First-principles data

When a nanosheet of Hf2S3Se3Zr (uniaxial ε = +0.5% along the shortest lattice translation) is calculated with PET-MAD-S 1.6+D3(BJ) (machine-learned potential), the total energy per atom referenced to zero strain is 0.228 meV per atom and the in-plane uniaxial stress (+ tensile, − compressive) is 0.351 N/m.

We ran MACE-MPA-0 (machine-learned potential) on YSc2In2N5 (R-3m) (+0.5% biaxial strain in the (11-20) plane) and found that its cell volume per atom is 13 Å³ per atom.

We ran PET-OMAD-S (machine-learned potential) on Sb (Im-3m) (remark: doubtful: it includes the strain energy of another functional's geometry) and found that its relative total energy (R-3m phase taken as zero) is 179.4 meV per atom.

We ran PBE on O6PbSn2Sr (I-42m, no. 121) and found that its theoretical bandgap energy is 1.4 eV.

We ran PBE+D3(BJ) on MoSSe3W (P3m1, no. 156) (ε_[11-20] = +0.8%, uniaxial) and found that its cell volume per atom is 19 Å³ per atom.

When MoN4Zr3 (Cmmm, no. 65) (ε_[010] = +0.75%, uniaxial) is calculated with PET-OMAD-S (machine-learned potential), the total energy per atom referenced to zero strain is 1.057 meV per atom and the stress along the uniaxial loading direction (positive for tension) is 3.834 GPa.

We ran PW91 on RuCoNiAl6 (Imm2) (remark: doubtful: it includes the strain energy of another functional's geometry) and found that its ΔH_f is -0.4 eV/atom.

We ran WC on wurtzite zinc(II) selenide (P63mc, no. 186) (+1.5% biaxial strain parallel to (0001)) and found that its average electron effective mass is 0.08 m_e. In the lab, unstrained ZnSe (zincblende) shows an electron mass of 0.17 m_e (density-of-states).

We ran MACE-MPA-0+D3(BJ) (machine-learned potential) on I-gold monobromide (I41/amd, no. 141) (+3% equibiaxial strain in (001), other strain components zero) and found that its total energy per atom referenced to zero strain is 5.502 meV per atom and its mean in-plane stress (negative in compression) is 0.962 GPa.

When a nanosheet of diarsenic trisulfide is calculated with HSE06@PBE, the theoretical bandgap energy is 2.8 eV.

When Cd6S3SeTe2 (P3m1, no. 156) (+3% biaxial strain parallel to (11-20)) is calculated with LDA, the theoretical bandgap energy is 0.0 eV.

When GeSeSnTe (P4mm, no. 99) is calculated with LDA, the ΔH_f is -0.2 eV/atom.

We ran non-SCC DFTB (tight binding) on α-quartz silicon dioxide (P3121, no. 152) (+1.2% biaxial strain parallel to (0001)) and found that its total energy per atom referenced to zero strain is 0.828 meV per atom and its mean in-plane stress (negative in compression) is 0.873 GPa.

We ran Stillinger-Weber (force field) on Hg2STe6Zn5 (R3m, no. 160) and found that its Hill-averaged shear modulus G_H is 18.04 GPa, its VRH Young's modulus is 48.48 GPa, its elastic stiffness coefficient c11 is 73.12 GPa, its elastic stiffness coefficient c12 is 39.12 GPa, its elastic stiffness coefficient c13 is 38.88 GPa and its elastic stiffness coefficient c33 is 87.38 GPa.

We ran LDA on GeO3Sn (Amm2, no. 38) and found that its average electron effective mass is 0.36 m_e.

When C3Si (Pmm2, no. 25) (under an applied pressure of 2 GPa) is calculated with PBE+D3(BJ), the D(E) averaged from about 0.2 eV below to about 0.2 eV above E_F is 0.051 states/eV per atom.

We ran B3LYP on SnGeSTe (R3m) (-1.2% biaxial strain in the (0001) plane) (remark: doubtful: the step to a band edge, which was taken from another method's bands, may not hold here) and found that its theoretical E_g^dir is 0.944 eV.

When CHf4N3 (Cmmm, no. 65) (+2% biaxial strain parallel to (100)) is calculated with r²SCAN, the lattice parameter a is 6.360 Å, the b-axis length is 9.267 Å, the c-axis length is 3.274 Å, the theoretical density is 13.22 g cm⁻³, the average nearest-neighbor distance ⟨d_NN⟩ is 2.278 Å and the shortest Hf–neighbor distance in the first coordination shell is 2.268 Å.

We ran LDA on alpha-dicobalt silicide (spin-unpolarized) and found that its D(E) averaged from about 0.4 eV below to about 0.4 eV above E_F is 1.063 states/eV per atom.

We ran PBEsol on ordered GeSe0.5Te0.5 (R-3m, no. 166) and found that its cell volume per atom is 23 Å³ per atom.

When Ta2HfSi6 (C222) (on the lattice of Ta2VSi6) is calculated with PBEsol, the D(E) averaged from about 0.2 eV below to about 0.2 eV above E_F is 0.199 states/eV per atom.

When CuPt3 (Pmmm, no. 47) (ε_[001] = +2.4%, uniaxial) is calculated with PBE (remark: doubtful), the strain averaged over the two transverse directions is -0.972 %.

We ran optB88-vdW on tetragonal strontium tin oxide and found that its cell volume per atom is 14 Å³ per atom. As measured, SrSnO3 (Pnma) has a volume of 13.07 Å³/atom (diffraction).

We ran HSE06 on beta-magnesium dichloride (P-3m1, no. 164) and found that its theoretical bandgap energy is 6.9 eV. Experimentally, MgCl2 (R-3m) has a band gap of 9.2 eV.